Simulation summary

crystal & symmetry & case & functional & remark & result & experiment \\
\hline
TiFeCo₄ & F4̄3m & - & PBEsol & doubtful & E_form -0.15 eV atom⁻¹ & - \\
GaBN₂ & P3m1 & -1% biaxial strain in the (0001) plane & WC & - & electron band mass 0.39 m_e & - \\
C₂H₅Cl & P2₁/c & - & B3PW91 & - & calculated VBM–CBM gap 7.60 eV & - \\
CmS₂ & P2₁/m & +1.6% uniaxial strain along [001], other dimensions held & HSE06 & - & magnetic moment per atom 0.00 μB/atom & - \\
HfWO₅ & C2/m & -0.5% uniaxial strain along [001] & r²SCAN & - & mean atomic volume 14.1 Å³ per atom & - \\
CsHP2MoO9 & P21/c & - & PBEsol & - & mean atomic volume 15.7 Å³ per atom & volume = 15.16 Å³/atom (diffraction) \\
Sc₃VO₆ & R3 & - & AM05 & doubtful: it includes the strain energy of another functional's geometry & E_form -3.14 eV atom⁻¹ & - \\
Co₅NiSi₆ & C2/m & - & MACE-MPA-0 (machine-learned potential) & without LO-TO splitting & highest optical phonon frequency at Γ 397 cm^-1 & - \\
Cs2AgBiCl6 double perovskite & Fm-3m & -1.5% biaxial strain in the (001) plane & HSE06 & - & calculated VBM–CBM gap 2.82 eV & unstrained Cs2AgBiCl6 (cubic double perovskite, Fm-3m): band gap = 2.77 eV (powder, optical absorption) \\
ZrPt2SSe5 & Cm & - & OFR2 & - & electron band mass 0.43 m_e & - \\
PtAg₃ & P6₃/mmc & started as Cmcm & SOGGA & without LO-TO splitting & highest optical phonon frequency at Γ 211 cm^-1 & - \\
Sc2Ni9Ga & P4/mmm & -2.4% biaxial strain in the (001) plane & PBEsol & - & electronic DOS in a window of about ±0.4 eV centered on the Fermi energy 0.980 states/eV per atom; near-E_F spin polarization -17.85 %; largest local magnetic moment (spin contribution) 0.269 μ_B; strain energy E_s 9.349 meV/atom; mean biaxial stress (tension positive) -5.266 GPa & - \\
AgH₄C₂N₃Se₂ & P2₁/c & - & HSE06+D3(BJ) & doubtful: it includes the strain energy of another functional's geometry & E_form -0.07 eV atom⁻¹ & - \\
CaTeO4 & I41/a & - & PBEsol & - & G_VRH 31.43 GPa; Hill-averaged Young's modulus 83.92 GPa; elastic modulus C11 158.0 GPa; elastic modulus C12 78.62 GPa; elastic modulus C13 43.50 GPa & - \\
Ru₅NiSi₆ & C2/m & +2% uniaxial strain along [010] & r²SCAN & - & mean atomic volume 12.3 Å³ per atom & - \\
C10H8ClP3 & P-1 & - & r2SCAN+D3(BJ) & - & density 1.494 g/cm3; avg. NN distance r_NN 1.260 Å; length of lattice vector a 4.196 Å; b-axis length 11.74 Å; c 12.33 Å; avg. 1NN shell distance (P site) 1.671 Å & - \\
MnNi6Cu & P4/mmm & - & r²SCAN & - & magnetic moment per atom 0.93 μB/atom & - \\
Ni₄FeAl₅ & P4/mmm & - & MACE-MPA-0 (machine-learned potential) & - & G_VRH 80.55 GPa; Hill-averaged Young's modulus 209.1 GPa; elastic modulus C11 231.7 GPa; elastic modulus C12 143.1 GPa; elastic modulus C13 143.8 GPa; elastic modulus C33 225.7 GPa & - \\
Mn₃FeIr₁₂ & Im3̄m & - & MACE-MPA-0 (machine-learned potential) & - & mean atomic volume 14.1 Å³ per atom & - \\
C₁₄H₁₆Cl₂N₂O₆ & P1̄ & +2.4% biaxial strain in the (100) plane & r2SCAN+D4 & - & mean atomic volume 9.8 Å³ per atom & unstrained C14H16Cl2N2O6 (P-1): volume = 9.91 Å³/atom (180 K, diffraction) \\
Hg₄SrAs₂ & R3̄m & -1.6% uniaxial strain along [11-20] & r²SCAN & doubtful & strain energy E_s 0.473 meV/atom & - \\
CaFeNiSi₂ & I4̄m2 & -1% biaxial strain in the (001) plane & PBEsol+DMFT & - & largest local d moment surviving at long times in the paramagnet 0.268 μ_B; maximum short-time (τ = 0) d-shell moment 1.701 μ_B; quasiparticle mass enhancement 1.273 & - \\
beta-MoSi₂ & - & +1.6% biaxial strain in the (10-10) plane & PBEsol & doubtful: the gap is so narrow that the bands may be crossed or inverted & calculated lowest direct bandgap 0.538 eV & - \\
TaV₅Rh₂ & P4̄m2 & +2% biaxial strain in the (001) plane & BEEF-vdW & doubtful: the average over energy may be far from the value at the Fermi level itself, and can even change the other way & electronic DOS in a window of about ±0.2 eV centered on the Fermi energy 0.893 states/eV per atom & - \\
CaPtO₃ & P6₃mc & - & PBEsol & - & electron band mass 3.39 m_e & - \\
SrReF₆ & R3̄m & - & r²SCAN & - & largest local magnetic moment (spin contribution) 1.761 μ_B & - \\
Ca3SbBrCl2 & P4/mmm & - & PBEsol & - & Θ_D (elastic) 282.3 K & - \\
W₅Mo₄Fe & P4/mmm & - & r²SCAN & - & calculated VBM–CBM gap 0.00 eV & - \\
Fe7Co2Al3 & Immm & Immm order with 33% unlike pairs & HSE06 & - & electronic DOS in a window of about ±0.4 eV centered on the Fermi energy 0.353 states/eV per atom; near-E_F spin polarization -33.48 %; largest local magnetic moment (spin contribution) 3.005 μ_B & - \\
Ta₃Ru₃Pd₂ & Pmmm & - & r²SCAN & - & mean atomic volume 15.4 Å³ per atom & - \\
TiVNi₈ & Pmmm & - & SevenNet-l3i5 (machine-learned potential) & - & E_form -0.21 eV atom⁻¹ & - \\
ZrPt8 & I4/mmm & - & MACE-MPA-0 (machine-learned potential) & - & E_form -0.49 eV atom⁻¹ & - \\